La3Ga2Al4 in C2/m by DFT (r2SCAN) → σ_abs/V for a small spherical nanoparticle in water at λ = 400–700 nm 15 μm²/μm³, σ_abs/V for a small spherical nanoparticle in water at λ = 700–1350 nm 5.4 μm²/μm³
SrI2·6H2O in P321 by r2SCAN+rVV10 → distance between the nearest oxygen and hydrogen atoms 0.97 Å, distance between the nearest strontium and oxygen atoms 2.54 Å, distance between the nearest hydrogen and iodine atoms 2.60 Å
KHg(SCN)3 in P21/m by DFT (r2SCAN) → elastic constant C44 2.7 GPa, elastic constant C55 5.3 GPa, elastic constant C66 5.2 GPa, elastic constant C15 1.7 GPa, elastic constant C25 0.0 GPa, elastic constant C35 -3.3 GPa
cubic perovskite BaFeO3 by r2SCAN+U → spontaneous magnetization 0.75 T, spin polarization of the density of states at the Fermi level 63 % [experiment: saturation moment per atom = 0.7 μB (cubic perovskite, powder, in a saturating field, magnetisation)]
SrY4Se6 in Cmcm by r2SCAN+rVV10 → calculated bandgap energy 0.00 eV
MgCu8Sn3 in P3m1 by DFT (r2SCAN) → DOS(E_F) (with SOC) 0.27 per eV per atom
K2CaHgSb2 in Ibam by r2SCAN+rVV10 → magnitude of e²qQ/h at the Ca site 1.25 MHz, position of the highest-frequency peak in the calcium NQR spectrum 0.244 MHz, V_zz(Sb) -27.3 ×10²¹ V/m², EFG asymmetry (Sb) 0.44, magnitude of e²qQ/h at the Sb site 359 MHz, position of the highest-frequency peak in the antimony NQR spectrum 104 MHz
Pb2CdUO8 in Cmmm by DFT (r2SCAN) → calculated smallest direct gap including spin–orbit coupling (SOC) 1.48 eV
LuHfH4 in P4/mmm by DFT (r2SCAN) → σ_abs/V for a small spherical nanoparticle in water at λ = 400–700 nm 20 μm²/μm³, σ_abs/V for a small spherical nanoparticle in water at λ = 700–1350 nm 9.5 μm²/μm³
MnSbS2Cl in Pnma by r2SCAN+rVV10 → bulk modulus 43 GPa
FeRh4Zn2Si in P4/mmm by DFT (r2SCAN) → R(450 nm) 56 %, R(550 nm) 54 %, R(633 nm) 53 %, R(650 nm) 53 %
Mg2ZnRuO6 in R3 by DFT (r2SCAN) → V/N 10.4 Å³ per atom